We ran r²SCAN on Eu₃V₂O₇ in I4/mmm (remark: the magnetic order is undecided) and found that its total magnetic moment per atom is 0.56 μB per atom.
We ran r2SCAN+rVV10 on Cu₂SiS₃ in Cmc2₁ and found that its total magnetic moment per atom is 0.00 μB per atom.
When Na6Zn4O6(O2) in P-1 is calculated with r2SCAN+rVV10, the total magnetic moment per atom is 0.00 μB per atom.
We ran r2SCAN+rVV10 on Sc₂ZnN in Cmcm and found that its total magnetic moment per atom is 0.00 μB per atom.
We ran r²SCAN on Ni2AuAl in P4/mmm and found that its total magnetic moment per atom is 0.00 μB per atom.
When Sc2TiO5 in Pnma is calculated with r²SCAN, the total magnetic moment per atom is 0.00 μB per atom.
When BaLa₂Te₃ in P-3m1 is calculated with r2SCAN+rVV10, the total magnetic moment per atom is 0.00 μB per atom.
We ran r²SCAN on Ba2ZnOsO6 in Fm-3m and found that its total magnetic moment per atom is 0.20 μB per atom.
When Mo₁₆FeNi₃₁ in Fmm2 is calculated with GGA-PBEsol (remark: the magnetic order is undecided), the total magnetic moment per atom is 0.02 μB per atom.
When Ge2SiSe6 in Ibam is calculated with r2SCAN+rVV10, the total magnetic moment per atom is 0.00 μB per atom.
When La₃HgBr₃ in Pm-3m is calculated with r2SCAN+rVV10, the total magnetic moment per atom is 0.00 μB per atom.
We ran r²SCAN on L12 ZrPt₃ in Pm-3m and found that its total magnetic moment per atom is 0.00 μB per atom.
We ran r²SCAN on Sc₂Co₃Si₅ in C2/c (remark: the magnetic order is undecided) and found that its total magnetic moment per atom is 0.05 μB per atom.
We ran r2SCAN+U on Ba₂YCoO₅ in P2₁/c and found that its total magnetic moment per atom is 0.00 μB per atom.
We ran r2SCAN+rVV10 on quaternary Heusler MnCoNiSn in F-43m and found that its total magnetic moment per atom is 1.49 μB per atom. Experimentally, it has a saturation moment per atom of 1.2 μB (5 K, magnetisation isotherm to 50 kOe).
When Li₃Ni₄CrO₈ in C2/m is calculated with r2SCAN+U, the total magnetic moment per atom is 0.31 μB per atom.